| formula | symmetry | theory | mean atomic volume [Å³/atom] | lab value |
|---|---|---|---|---|
| Al₂Cu | P2/m, monoclinic | PBEsol | 14.3 | Al2Cu (I4/mcm): volume 14.96 Å³/atom (diffraction) |
| rutile tin dioxide | - | vdW-DF-cx | 12.7 | volume 11.97 Å³/atom (diffraction) |